With r2SCAN+SOC, we obtain for ZnInAsTe (R3m) a volume of 28.6 Å³/atom.
Calculations on PtCu3 (Pm-3m) (+1% uniaxial strain along [110]) with PET-OMAD-S (machine-learned potential) yield an energy relative to the unstrained cell of 0.617 meV/atom and a uniaxial stress, positive in tension of 1.561 GPa.
Calculations on Ca₂Si₃GeO₁₀ (#2) with MACE-MPA-0 (machine-learned potential) yield a volume of 10.8 Å³/atom.
With DFT-PBEsol, we obtain for yttrium trialuminide (#166) a density of states within about 0.4 eV of the Fermi level of 0.320 states/eV per atom, a shear modulus (Hill average) of 66.84 GPa, a Young's modulus (Hill average) of 157.8 GPa, an elastic constant C11 of 171.8 GPa, an elastic constant C12 of 37.26 GPa and an elastic constant C13 of 36.94 GPa.
Calculations on Pd₃PtS₈ (#164) with r2SCAN+D3(BJ) yield a density of 6.002 g/cm³, a mean distance to the nearest neighbour of 2.384 Å, a lattice constant a of 7.103 Å, a lattice constant c of 4.881 Å, a mean distance from Pd to its 6 nearest neighbours of 2.393 Å and a mean distance from Pt to its 6 nearest neighbours of 2.383 Å.
Calculations on Mg2TiO4 (Imma) with rigid-ion Morse (force field) (remark: without LO-TO splitting) yield a highest zone-center phonon of 835 cm-1. In experiments on Mg2TiO4 (alloy, Fd-3m), the highest zone-centre phonon is 728 cm⁻¹ (Raman spectroscopy).
With HSE06+BSE, we obtain for Mg₂BN₂Br (#15) (P = 8 GPa) a refractive index at 589 nm with excitons of 2.127.
With PET-OMat-S (machine-learned potential), we obtain for Zr₂GeN (#194) a shear modulus (Hill average) of 69.42 GPa, a Young's modulus (Hill average) of 180.7 GPa, an elastic constant C11 of 219.2 GPa, an elastic constant C12 of 108.6 GPa, an elastic constant C13 of 121.5 GPa and an elastic constant C33 of 227.2 GPa.